| compound | symmetry | system | functional | remark | result | expt. |
|---|---|---|---|---|---|---|
| Sn2Te3 | R-3m, no. 166 | - | r2SCAN+rVV10+SOC | - | calculated bandgap 0.00 eV | - |
| Rh3Y7 | P6_3mc, no. 186 | Lu-for-Y substitution (LuY) (site 1 of 3), 1 in every 28 substituted | PBEsol | - | electronic DOS in a window of about ±0.4 eV centered on the Fermi energy 1.050 states/eV per atom | - |
| Al4Pt3Rh | R3, no. 146 | Zn-for-Al substitution (ZnAl) (next to 6 Al, 5 Pt and 2 Rh), 1 in every 16 substituted | PBEsol | - | electronic DOS in a window of about ±0.4 eV centered on the Fermi energy 0.423 states/eV per atom | - |
| CrInO2 | R-3m, no. 166 | - | PBEsol | - | electronic DOS in a window of about ±0.4 eV centered on the Fermi energy 0.369 states/eV per atom; spin polarization near the Fermi level 72.27 %; maximum local spin moment 2.467 μ_B | - |
| PtTeSe4 | C2/m | sheet, 2 layers | HSE06+D3(BJ) | - | calculated bandgap 0.61 eV | - |
| ordered Cd0.8Hg0.2S0.8Te0.2(100) slab | Imm2, no. 44 | 4.2 Å thick film | vdW-DF-cx | doubtful: it includes the strain energy of another functional's geometry | surface formation energy 0.44 J/m^2 | - |
| ZnAgAu2Sc2Mg2 | P-4m2, no. 115 | neutral Au monovacancy (VAu) (site 2 of 2), 32 atoms per supercell | r2SCAN+SOC | - | electronic DOS in a window of about ±0.4 eV centered on the Fermi energy 0.521 states/eV per atom | - |
| Al5Ru6Mo | Immm, no. 71 | - | PET-OMAD-S (machine-learned potential) | - | Hill shear modulus 105.6 GPa; polycrystalline Young's modulus (Hill) 272.5 GPa; Hill-averaged Poisson ratio 0.291; vL (polycrystal) 6.425 km/s; transverse sound velocity vt of the polycrystalline aggregate 3.491 km/s; elastic-constant Debye temperature TD 488.5 K | - |
| ZnFe4W | F-43m, no. 216 | neutral Fe-on-Zn antisite (FeZn), 24 atoms per supercell | PBEsol+DMFT | - | long-time d-shell moment in the paramagnet (maximum over sites) 2.224 μ_B; instantaneous d-shell moment (maximum over sites) 2.592 μ_B | - |
| IrPt | P4/nmm | neutral Ir vacancy, 32-atom cell, Pt-rich | HSE06 | doubtful: it includes the strain energy of another functional's geometry | formation enthalpy 1.20 eV | - |
| InPt2U2 | P4/mbm, no. 127 | - | PBEsol+D3(BJ)-ATM | not the ground state | mean atomic volume 20.5 Å³/atom | - |
| PbGe2Br6 | - | neutral Pb-on-Ge antisite (PbGe) in a sheet, 27 atoms per supercell | PBEsol | - | valence band maximum below the vacuum level 6.51 eV | - |
| Cu8P(100) slab | I4/mmm, no. 139 | 11.3 Å thick film | r²SCAN | - | surface formation energy 1.56 J/m^2 | - |
| Ti2Co | I4/mcm | (100) surface, 5.8 Å film | r²SCAN | - | electron work function 3.05 eV | - |
| Ta2AlC MAX phase | P63/mmc | Cd substituting for Ta, 1 in 16 | r²SCAN | - | electronic DOS in a window of about ±0.4 eV centered on the Fermi energy 0.286 states/eV per atom | - |
| Re4YSi2 | P4_2/mnm, no. 136 | Ge-for-Si substitution (GeSi), 1 in every 8 substituted | r²SCAN | - | energy of substitution 0.84 eV | - |
| AgBS2 | I-42d, no. 122 | - | MACE-MPA-0 (machine-learned potential) | - | mean atomic volume 16.2 Å³/atom | - |
| Hg5GaMg2Te8 | I-42m, no. 121 | far configuration | r²SCAN | - | length of lattice vector a 13.07 Å; c-axis length 13.10 Å; d_min(Ga–Ga) 6.552 Å | - |
| PtSrTeO6 | P312, no. 149 | - | r²SCAN | - | calculated largest gap near EF 2.719 eV; calculated energy of the lowest unoccupied state relative to the highest occupied state 2.719 eV | - |
| In5S7 | C2/m, no. 12 | - | HSE06 | doubtful: it includes the strain energy of another functional's geometry | ΔHf -0.57 eV per atom | - |
| Ag2Pt(100) slab | P2/m, no. 10 | 6.9 Å thick film | HISS | doubtful: it includes the strain energy of another functional's geometry | surface formation energy 1.00 J/m^2 | - |
| Y2S2Se | Immm, no. 71 | Cl-for-S substitution (ClS), 1 in every 14 substituted | N12 | doubtful: it includes the strain energy of another functional's geometry | energy of substitution 0.35 eV | - |
| Co2MgB2(100) slab | I4/mmm, no. 139 | 5.1 Å thick film | r²SCAN | - | electronic DOS in a window of about ±0.2 eV centered on the Fermi energy 0.427 states/eV per atom | - |
| GaBaP2O8 | C2/m, no. 12 | Ge-for-P substitution (GeP), 1 in every 6 substituted | N12 | - | electronic DOS in a window of about ±0.4 eV centered on the Fermi energy 0.799 states/eV per atom | - |
| ordered NaLuSe0.25S1.75 | R3m, no. 160 | - | PBEsol | - | me* 0.48 mₑ | - |
| V2RhPt3 | Pmm2 | - | PET-OMat-S (machine-learned potential) | - | ΔHf -0.50 eV per atom | - |
| AlMoTa2N2 | P2_1/m, no. 11 | W-for-Ta substitution (WTa) (site 1 of 2), 1 in every 8 substituted | r²SCAN | - | electronic DOS in a window of about ±0.4 eV centered on the Fermi energy 0.379 states/eV per atom | - |
| Ca3STe2 | P-3m1, no. 164 | neutral interstitial Ca (Ca_i), 24 atoms per supercell | HSE06 | doubtful: the moment doesn't fit the electron count, so bands are partly filled on this k-mesh | calculated largest gap near EF 1.706 eV; calculated energy of the lowest unoccupied state relative to the highest occupied state 0.000 eV; total magnetic moment per cell 1 μ_B; maximum local spin moment 0.078 μ_B | - |
| Sn2GeS2Se4 | P3m1, no. 156 | neutral F interstitial defect (F_i), 36-atom simulation cell, with respect to the elemental phases | r2SCAN+rVV10 | doubtful: it includes the strain energy of another functional's geometry | formation enthalpy -2.47 eV | - |
| Ga3Hf5 | P6_3/mcm, no. 193 | neutral Hf monovacancy (VHf) (8-fold site), 32 atoms per supercell | r²SCAN | - | average outward relaxation of the first-neighbor shell around the defect -0.066 Å; largest atomic shift in the host crystal 0.163 Å | - |
| Sn2AgNi3Sb(010) slab | Cm, no. 8 | 8.2 Å thick film | LDA | doubtful: it includes the strain energy of another functional's geometry | surface formation energy 1.23 J/m^2 | - |
| ordered SnS0.8Se1.2 | P3m1, no. 156 | neutral Se monovacancy (VSe) (site 2 of 6), 45 atoms per supercell | r2SCAN+D3(BJ) | - | calculated largest gap near EF 0.589 eV; calculated energy of the lowest unoccupied state relative to the highest occupied state 0.589 eV | undoped SnS0.8Se1.2 (alloy, P-3m1): optical gap = 1.53 eV (300 K, piezoreflectance) |